Ru7Rh (P-6m2) by r2SCAN => density of states within about 0.2 eV of the Fermi level 0.801 states/eV per atom
CdSn3S4 (R-3m), on the lattice of CdSn3Se4 by r2SCAN => theoretical smallest direct gap 0.404 eV
Mo3Pd5 (Pmm2) by PBEsol => density of states within about 0.2 eV of the Fermi level 0.833 states/eV per atom
FeCo₄Cu₃ (Pmmm), (100)-plane biaxial strain: +3% by PBEsol => theoretical band gap 0.00 eV
Co3NiAl4 (P3m1) by PBEsol+DMFT => largest lasting moment of a d shell in the paramagnet 0.616 μB, largest instantaneous moment of a d shell 1.545 μB, mass enhancement of the quasiparticles 1.869
CsGeI₂Br (Pmmm) by optB88-vdW => shear modulus (Hill average) 9.59 GPa, Young's modulus (Hill average) 24.83 GPa, Poisson's ratio (Hill average) 0.295, longitudinal speed of sound in a polycrystal 2.716 km/s, transverse speed of sound in a polycrystal 1.464 km/s
TiNi₄Al₅ (P4/mmm) by PBEsol => density of states within about 0.2 eV of the Fermi level 0.502 states/eV per atom
CdGeCl₆ (R-3) by r2SCAN => elastic constant C33 70.64 GPa, elastic constant C44 19.98 GPa, Poisson's ratio (Hill average) 0.269, longitudinal speed of sound in a polycrystal 3.931 km/s, transverse speed of sound in a polycrystal 2.211 km/s, elastic Debye temperature 256.6 K
ordered W₀.₇₅Mo₀.₂₅O₃ (I4mm), (110)-plane biaxial strain: -2% by PBEsol (remark: doubtful) => electron effective mass 0.22 m_e
CdAsI (P2₁/m) by LDA => volume 30.9 Å³/atom
Ta₃NbSn₂O₁₂ (P1) by HSE12s => theoretical smallest direct gap 2.825 eV
ordered Sn₀.₁₂₅Si₀.₈₇₅ (P-4m2) by GFN1-xTB (tight binding) => volume 23.0 Å³/atom
AlPb2NbO6 (Amm2) by MACE-MPA-0 (machine-learned potential) (remark: doubtful: the cell is unstable against strain in DFT) => bulk modulus 110 GPa
AuSb₃O₆ (P2/m), 10 GPa by PET-OMAD-S (machine-learned potential) => volume 13.3 Å³/atom
Ga₃Al₂P₃As₂ (R3m) by PET-OMAD-S (machine-learned potential) => bulk modulus 74 GPa
Lu2SeO5 (Aem2) by HSE06+D3(BJ) => theoretical band gap 4.47 eV
β-indium monoselenide, (0001)-plane biaxial strain: -2% by SevenNet-l3i5+D3(BJ) (machine-learned potential) => volume 29.1 Å³/atom
FePd2PtNi4 (Pmmm), on the lattice of FeCo2PtNi4 by r2SCAN => mean distance to the nearest neighbour 2.477 Å, mean distance from the Pd site to its 12 nearest neighbours 2.532 Å
ZrTaPd₈ (Cmmm) by r2SCAN => density 11.80 g/cm³, mean distance to the nearest neighbour 2.789 Å, lattice constant a 4.031 Å, lattice constant b 19.43 Å, lattice constant c 4.038 Å, mean distance from the Pd site to its 12 nearest neighbours 2.817 Å
HgCdSeTe (P-4m2), Pmm2-type order, 33% pairs of dissimilar atoms by PET-OMat-S (machine-learned potential) => energy relative to the P-4m2 order 1.080 meV/atom
CsGeBiBr6 (P312) by PET-OMAD-S (machine-learned potential) => shear modulus (Hill average) 3.93 GPa, Young's modulus (Hill average) 10.69 GPa, elastic constant C11 19.10 GPa, elastic constant C12 11.34 GPa, elastic constant C13 8.83 GPa, elastic constant C33 18.27 GPa
BaSrCrSnO₆ (F-43m), (001)-plane biaxial strain: +1.5% by MS0 => magnetic moment 0.20 μB/atom
C₇H₄BrNSe (P2₁) by HSE06+D3 => theoretical smallest direct gap 3.205 eV, hole mass (harmonic mean over directions) 5.341 m_e
La₄Bi₃Te (P2/c) by HSE06 (remark: doubtful: it includes the strain energy of another functional's geometry) => energy relative to the I4/mmm order 1.479 meV/atom
C₁₂H₁₀Cl₂ZnN₂O₄ (P-1), keeping the C₁₂H₁₀Cl₂HgN₂O₄ lattice by r2SCAN+D3(BJ) => mean distance to the nearest neighbour 1.253 Å, mean distance from the Zn site to its 6 nearest neighbours 2.408 Å
Ba₂PtCuAl₄ (Amm2) by HSE06 => volume 24.2 Å³/atom
AgBiTe₂ (silver bismuth telluride) (R3m) by PET-MAD-S 1.6 (machine-learned potential) (remark: without LO-TO splitting) => highest zone-center phonon 141 cm-1
CSe₂ (carbon diselenide) (Pbcn) by evGW@r2SCAN => theoretical smallest direct gap 5.281 eV
B₂PN (P-6m2), Pmm2-type order, 0% pairs of dissimilar atoms by r2SCAN+rVV10 => density 2.242 g/cm³, mean distance to the nearest neighbour 1.680 Å
SnPb₄S₂Te₃ (I4mm), (001)-plane biaxial strain: +1.6% by PET-OMAD-S (machine-learned potential) => volume 31.0 Å³/atom
Ga₂Al₂NP₃ (Cm) by GFN1-xTB (tight binding) => bulk modulus 72 GPa
BaCdAsF (P4/nmm) by r2SCAN => density 6.083 g/cm³, mean distance to the nearest neighbour 2.721 Å, lattice constant a 4.427 Å, lattice constant c 9.574 Å, mean distance from the As site to its 4 nearest neighbours 2.786 Å [measured: a = 4.401 Å (powder)]